DFT results

In3 Pd8 Sb1 [P-6m2]
functional: LAK
volume: 18 Å3/atom

Ta3Sn [Pm-3n]
functional: GGA-PBE
volume: 19 Å3/atom
measured: volume 18.36 Å³/atom (diffraction)

Ca1 Mg14 Nb1 [P-6m2], (0001) plane strained biaxially by +0.8%
functional: PET-OMat-S (machine-learned potential)
volume: 23 Å3/atom

fcc Ir [Fm-3m]
functional: GFN1-xTB (tight binding)
volume: 15 Å3/atom
measured: volume 14.15 Å³/atom (diffraction)

Bi2 La1 Li3 [P-3m1], (0001) plane strained biaxially by +2%
functional: RPBE
volume: 26 Å3/atom
measured: unstrained Bi2 La1 Li3 (P-3m1): volume 24.06 Å³/atom (200 K, diffraction)

cubic rubidium cadmium fluoride [Pm-3m]
functional: PBE+SOC
volume: 18 Å3/atom

WMo3N2 [C2/m], +1% biaxial strain in the (010) plane
functional: DFT-LDA
volume: 12 Å3/atom

Cd5 S1 Se4 [R3m], (001) plane strained biaxially by +3%
functional: rSCAN
volume: 29 Å3/atom

FeNiTe2 [P-3m1], -3% biaxial strain in the (10-10) plane
functional: MACE-MPA-0 (machine-learned potential)
volume: 18 Å3/atom

Ge5 Se4 Te1 [C2/m], under 1.5 GPa pressure
functional: r2SCAN meta-GGA
volume: 23 Å3/atom

NaMgHBr2 [Pmmm], at 1 GPa
functional: GGA-PBE
volume: 21 Å3/atom

RhCu3Al8 [C2], +2.4% biaxial strain in the (001) plane
functional: MACE-MPA-0 (machine-learned potential)
volume: 15 Å3/atom

Cd5 S3 Se3 Zn1 [P3m1], (0001) plane strained biaxially by +0.5%
functional: DFT-LDA
volume: 25 Å3/atom

Sr2TiPbO6 [Amm2]
functional: MACE-MPA-0 (machine-learned potential)
volume: 14 Å3/atom

Ge1 Pd2 [P6<sub>3</sub>/mmc]
functional: GGA-PBE
volume: 16 Å3/atom

cadmium selenate [Cmcm], +2.25% [100] uniaxial strain
functional: SevenNet-l3i5 (machine-learned potential)
volume: 15 Å3/atom